Computed values

the Mo<sub>4</sub>NbTi (100) surface (Cmmm, no. 65) (8.9 Å film) was studied in r2SCAN+SOC (remark: doubtful: it includes the strain energy of another functional's geometry), where its surface energy γ equals 2.75 J m-2.
Within SevenNet-l3i5 (machine-learned potential), the point defect Bi<sub>Sb</sub> (site 3 of 4) in Ga<sub>4</sub>HgSb<sub>4</sub>Te (R3m, no. 160) (1 in 16) is found to have a ΔE<sub>sub</sub> of 0.31 eV.
Within rev-vdW-DF2, a neutral Pt vacancy (site 1 of 4) in Ti2Pt9Ge (P4/mmm) (24-atom cell, from the pure elements) (remark: doubtful: it includes the strain energy of another functional's geometry) is found to have an energy of formation of 0.72 eV.
The point defect Rh<sub>Si</sub> (site 1 of 2) in beta-B<sub>3</sub>Si (1 in 8) was studied in N12 (remark: doubtful: the moment doesn't fit the electron count, so bands are partly filled on this k-mesh), where its net spin magnetic moment per cell equals 0.557 Bohr magnetons and its maximum spin magnetic moment on a single atom equals 0.210 Bohr magnetons.
The point defect Ca<sub>i</sub><sup>0</sup> in CaH<sub>2</sub>O<sub>2</sub> (P-3m1, no. 164) (70-atom cell) was studied in GGA-PBEsol (remark: doubtful: the moment doesn't fit the electron count, so bands are partly filled on this k-mesh), where its net spin magnetic moment per cell equals 0.896 Bohr magnetons and its maximum spin magnetic moment on a single atom equals 0.092 Bohr magnetons.
Within r2SCAN+SOC, Cd substituting for In in Ag3In (C2/m) (1 in 8) (remark: doubtful: it includes the strain energy of another functional's geometry) is found to have a ΔE<sub>sub</sub> of -0.04 eV.
ordered CdGeP<sub>1.5</sub>As<sub>0.5</sub> (C2, no. 5) was studied in PET-OMat-S+D3(BJ) (machine-learned potential), where its VRH shear modulus G equals 33.53 GPa, its Hill-averaged Young's modulus equals 86.13 GPa, its Hill-averaged Poisson ratio equals 0.284, its v<sub>L</sub> (polycrystal) equals 4.782 km/s, its speed of sound (shear waves, polycrystal) equals 2.626 km/s and its Debye temperature from elastic constants equals 306.6 K.
The (100) surface of Ti2Ru3Ni2Al3 (C2/m) (11.9 Å film) was studied in r²SCAN, where its E<sub>vac</sub> − E<sub>F</sub> equals 3.73 eV.
The point defect W<sub>Re</sub> (7-fold site) in rhenium(III) iodide (ReI<sub>3</sub>) (P2<sub>1</sub>/m, no. 11) (1 in 6) was studied in HSE, where its calculated ε(lowest unoccupied) − ε(highest occupied) equals 0.764 eV, its net spin magnetic moment per cell equals 1 Bohr magnetons and its maximum spin magnetic moment on a single atom equals 0.752 Bohr magnetons.
Pt3S3TeSe2 (Cm) was studied in r2SCAN+D3(BJ), where its bulk modulus K equals 47 GPa.
Within LDA, the point defect Cl<sub>Te</sub> (5-fold site) in Sc<sub>3</sub>Te<sub>4</sub> (Cmmm, no. 65) (1 in 16) is found to have a near-Fermi-level density of states (DOS, window half-width ≈ 0.4 eV) of 0.464 states/eV per atom.
Within GGA-PBEsol, the point defect Te<sub>Cu</sub> in cuprite copper(I) oxide (1 in 16) is found to have a ΔE<sub>sub</sub> of 0.87 eV.
Within GGA-PBEsol, hcp Ni (P63/mmc) is found to have a lattice parameter a of 2.447 Å, a lattice constant c of 4.014 Å, a mass density of 9.367 g/cm³, an average nearest-neighbor distance ⟨d<sub>NN</sub>⟩ of 2.447 Å and a separation of the closest pair of atoms of 2.447 Å. In the lab, Ni (P63/mmc) shows a = 2.495, c = 4.048 Å (hcp, 298 K). In the lab, Ni (Fm-3m) shows a density of 8906 kg/m³ (293 K).
Sb substituting for Ge (next to 4 Ir and 2 Pt) in Ir3PtGe4 (Pm) (1 in 16) was studied in SevenNet-0 (machine-learned potential), where its ΔE<sub>sub</sub> equals 0.29 eV.
The (110) surface of Ta3MoN4 (P2/m) (7.5 Å film) was studied in GGA-PBEsol, where its near-Fermi-level density of states (DOS, window half-width ≈ 0.2 eV) equals 0.493 states/eV per atom.
Within Stillinger-Weber (force field), Hg<sub>3</sub>SSe<sub>2</sub> (Cmc2<sub>1</sub>, no. 36) is found to have a V/N of 27.1 A^3/atom.
The point defect As<sub>Ge</sub> (site 1 of 4) in ordered Zr<sub>2.5</sub>Ti<sub>2.5</sub>Ge<sub>3</sub> (Amm2, no. 38) (1 in 12) was studied in r²SCAN, where its lattice parameter a equals 5.358 Å, its unit-cell edge length b equals 13.44 Å, its lattice constant c equals 7.896 Å, its doped-site bond distance d<sub>avg</sub>, averaged over the 11 nearest neighbours equals 2.833 Å and its atomic volume change ΔΩ/Ω<sub>0</sub> equals -0.155 %.
The (0001) surface of NiCu2 (P-3m1) (12.2 Å film) was studied in MS-B86bl (remark: doubtful), where its E<sub>vac</sub> − E<sub>F</sub> equals 4.79 eV.
The (10-11) surface of GeSb2Se2Te2 (R-3m) (3.5 Å film) was studied in GGA-PBEsol (remark: doubtful), where its near-Fermi-level density of states (DOS, window half-width ≈ 0.2 eV) equals 0.450 states/eV per atom.
A (100)-oriented slab of AlNiCoRu (about 7 Å thick, with Ir for the outermost Al) was studied in r²SCAN, where its near-Fermi-level density of states (DOS, window half-width ≈ 0.2 eV) equals 0.761 states/eV per atom, its spin polarization P close to the Fermi level equals -21.50 % and its maximum spin magnetic moment on a single atom equals 2.075 Bohr magnetons.
Within MACE-MPA-0 (machine-learned potential), PtNb<sub>2</sub> (I4/mcm, no. 140) is found to have a V/N of 17.9 A^3/atom.
PtNiCu2 (I4/mmm) was studied in HISS (remark: doubtful: the cells may be in different spin or electronic states, so their differences needn't come from the stated change), where its near-Fermi-level density of states (DOS, window half-width ≈ 0.4 eV) equals 0.434 states/eV per atom.
Within HSE12, the (100) surface of Ti2MoAl3 (Cmmm) (6.1 Å film) is found to have a near-Fermi-level density of states (DOS, window half-width ≈ 0.2 eV) of 0.344 states/eV per atom.
Within MACE-MPA-0 (machine-learned potential), CaO (P63/mmc) is found to have a V/N of 16.8 A^3/atom. In experiments on CaO (Fm-3m), the volume is 13.94 Å³/atom (298 K, diffraction).
The point defect V<sub>Zr</sub><sup>0</sup> (next to 1 S, 4 Se and 1 Te) in a sheet of Zr<sub>3</sub>S<sub>2</sub>Se<sub>3</sub>Te (27-atom cell) was studied in r2SCAN+SOC, where its calculated maximum gap around the Fermi energy equals 1.150 eV and its calculated ε(lowest unoccupied) − ε(highest occupied) equals 1.150 eV.
The (010) surface of Ba3Au4 (Immm) (11.7 Å film) was studied in r²SCAN, where its E<sub>vac</sub> − E<sub>F</sub> equals 2.53 eV.
A-type Y2O3 (P-3m1) was studied in HSE, where its calculated maximum gap around the Fermi energy equals 5.751 eV and its calculated ε(lowest unoccupied) − ε(highest occupied) equals 5.751 eV. Measurements on Y2O3 (Ia-3) find a band gap of 5.5 eV.
Within r²SCAN, the AgKF<sub>5</sub> (100) surface (C2/m, no. 12) (4.2 Å film) is found to have an average nearest-neighbor distance ⟨d<sub>NN</sub>⟩ of 2.078 Å, a separation of the film's two opposite outermost atomic planes of 2.567 Å and a separation of the closest pair of atoms of 1.912 Å.
Within GGA-PBEsol, Ga<sub>6</sub>Ni<sub>5</sub> (Immm, no. 71) is found to have a Debye temperature from elastic constants of 377.4 K.
Within rVV10, the point defect Cd<sub>Sn</sub> (6-fold site) in tritin tetroxide (Sn<sub>3</sub>O<sub>4</sub>) (P2<sub>1</sub>/c, no. 14) (1 in 12) is found to have a ΔE<sub>sub</sub> of 3.55 eV.
The point defect Ti<sub>Nb</sub> (site 1 of 2) in VNb<sub>2</sub>ZrN<sub>4</sub> (Pmm2, no. 25) (1 in 8) was studied in GGA-PBEsol, where its near-Fermi-level density of states (DOS, window half-width ≈ 0.4 eV) equals 0.423 states/eV per atom.
Within HSE12s, the Al<sub>3</sub>RhCa<sub>2</sub> (10-10) surface (P6<sub>3</sub>/mmc, no. 194) (14.4 Å film) (remark: doubtful: it includes the strain energy of another functional's geometry) is found to have a surface energy γ of 0.92 J m-2.